DFT results

DFT (r2SCAN) predicts that Sr2MgUO6 in I4/m has a volume of 13.8 Å³ per atom.
r²SCAN+rVV10 gives NaLiCo3S4 in P3m1 a volume of 17.6 Å³ per atom.
DFT-PBE gives Cs2PbTe2 in Cmc21 a volume of 52.3 Å³ per atom.
DFT (r2SCAN) predicts that NaNiRuO4 in P-1 has a volume of 12.1 Å³ per atom.
DFT (r2SCAN) predicts that SrRh6As4 in P-6m2 has a volume of 15.8 Å³ per atom. In experiments on it, the volume is 15.66 Å³/atom (diffraction).
rev-vdW-DF2 predicts that WSCl in F-43m has a volume of 19.0 Å³ per atom.
r²SCAN+rVV10 predicts that Hg3TeBr6 in P1 has a volume of 33.7 Å³ per atom.
DFT-PBE predicts that Sr5Sb3Cl in P6_3/mcm has a volume of 33.4 Å³ per atom.
DFT-PBE gives SiB2O5 in C2 a volume of 23.2 Å³ per atom.
r²SCAN+U gives Ba2Y2Mn4O11 in Cmmm a volume of 12.3 Å³ per atom.
DFT (r2SCAN) predicts that La2MgRuO6 in R-3 has a volume of 12.2 Å³ per atom.
DFT (r2SCAN) gives ScVH4 in I4_1/amd a volume of 7.7 Å³ per atom.
DFT (r2SCAN) gives lanthanum yttrium oxide in P3m1 a volume of 15.0 Å³ per atom.
r²SCAN+U gives CoMnF4 in Cm a volume of 12.4 Å³ per atom.
r²SCAN+rVV10 predicts that Y4C2Cl5 in Immm has a volume of 20.9 Å³ per atom.
r²SCAN+rVV10 predicts that KCd2AlS4 in I-42m has a volume of 23.8 Å³ per atom.
r²SCAN+rVV10 gives YCI in C2/m a volume of 24.6 Å³ per atom. Experimentally, YCI (C2/m) has a volume of 24.03 Å³/atom (diffraction).
DFT (r2SCAN) gives Pd2CuZn in P4/mmm (no spin) a volume of 13.5 Å³ per atom.
r²SCAN+rVV10 gives Li2Tl2SnTe4 in Fmm2 a volume of 30.1 Å³ per atom.
r²SCAN+rVV10 predicts that Ca(BH4)2 in P42/m has a volume of 8.6 Å³ per atom.
DFT (r2SCAN) predicts that Cs2NaTlF6 in Fm-3m has a volume of 18.2 Å³ per atom.
DFT (r2SCAN) predicts that YZnAlSi2 in P3m1 has a volume of 19.8 Å³ per atom.
r²SCAN+U gives Fe2V2O5F3 in Amm2 a volume of 10.6 Å³ per atom.
hybrid DFT (HSE06) predicts that PbThO4 in I41/a has a volume of 14.3 Å³ per atom.